r2SCAN+D3(BJ) gives C<sub>14</sub>H<sub>12</sub>N<sub>2</sub>Se<sub>4</sub> (space group #2) an average volume per atom of 10.9 Å³ per atom.
GGA-PBEsol gives Rh6CoNiAl8 (space group I4/mmm) (-1.5% biaxial strain in the (001) plane) an average volume per atom of 12.6 Å³ per atom.
GGA-PBEsol predicts that CuAgC4N6 (space group Amm2) (-1% biaxial strain in the (001) plane) has an average volume per atom of 14.0 Å³ per atom.
MACE-MPA-0 (machine-learned potential) predicts that purple plague (AuAl<sub>2</sub>) has an average volume per atom of 18.5 Å³ per atom. In experiments on it, the volume is 18.00 Å³/atom (diffraction).
r2SCAN+D3(BJ) predicts that chromium iridium telluride (CrIrTe) (space group #63) (P = 4 GPa) has an average volume per atom of 18.7 Å³ per atom.
GGA-PBEsol predicts that hafnium bismuth antimonide (HfBi<sub>2</sub>Sb) (space group #36) has an average volume per atom of 25.9 Å³ per atom.
MACE-MPA-0 (machine-learned potential) gives Sn3Bi2Se3Te3 (space group C2/m) an average volume per atom of 31.7 Å³ per atom.
GGA-PBEsol predicts that Ge<sub>5</sub>SnS<sub>5</sub>Se (space group #156) (P = 6 GPa) has an average volume per atom of 18.6 Å³ per atom.
GGA-PBEsol gives In2Au4SbBi (space group F222) an average volume per atom of 23.1 Å³ per atom.
MACE-MPA-0 (machine-learned potential) gives Cu2In (space group I4/mmm) an average volume per atom of 15.3 Å³ per atom.
HSE predicts that ordered MnSe<sub>0.5</sub>Te<sub>0.5</sub> (space group #156) (remark: not the ground state) has an average volume per atom of 29.6 Å³ per atom.
GGA-PBEsol gives the Ba-Al compound BaAl<sub>4</sub> (space group #139) (+1.5% equibiaxial strain in (001)) an average volume per atom of 23.4 Å³ per atom.
HSE predicts that CsHgNO<sub>3</sub>Cl<sub>2</sub> (space group #194) (remark: doubtful: it relaxed to a cell whose proportions differ from the given one's by over 8%) has an average volume per atom of 23.8 Å³ per atom.
MS0 predicts that MgSc<sub>2</sub>GeO<sub>6</sub> (space group #146) has an average volume per atom of 10.7 Å³ per atom.
r2SCAN+D4 gives C<sub>2</sub>H<sub>8</sub>N<sub>2</sub> (space group #14) an average volume per atom of 6.9 Å³ per atom. As measured, it has a volume of 6.74 Å³/atom (296 K, diffraction).
GGA-PBEsol predicts that vanadium germanide (VGe) (space group #198) has an average volume per atom of 14.0 Å³ per atom.
MACE-MPA-0 (machine-learned potential) gives the Mg-Hf-Ti-Ni compound Mg<sub>3</sub>HfTi<sub>2</sub>Ni<sub>6</sub> (space group #65) an average volume per atom of 14.9 Å³ per atom.
r²SCAN predicts that the Sc-Pt-Cd compound ScPt<sub>2</sub>Cd (space group #123) has an average volume per atom of 17.2 Å³ per atom.
GGA-PBEsol predicts that AlBi₃Mo₄N₁₂ (space group C2) has an average volume per atom of 14.3 Å³ per atom.
HSE predicts that Sc8SnP6 (space group R-3) (at 1.5 GPa) has an average volume per atom of 21.2 Å³ per atom.
r2SCAN+SOC gives Ba4Pd4Li3AgZn4 (space group R3m) an average volume per atom of 24.6 Å³ per atom.
PET-OMat-S (machine-learned potential) predicts that the Fe-Pt-Pd-Ni compound Fe<sub>2</sub>PtPdNi<sub>2</sub> (space group #123) has an average volume per atom of 12.8 Å³ per atom.
SevenNet-0 (machine-learned potential) predicts that the Ta-Nb-Mn-In compound Ta<sub>5</sub>Nb<sub>3</sub>Mn<sub>4</sub>In<sub>4</sub> (space group #107) has an average volume per atom of 17.5 Å³ per atom.
GGA-PBEsol gives barium antimonide (BaSb<sub>3</sub>) (space group #14) (P = 6 GPa) an average volume per atom of 27.7 Å³ per atom.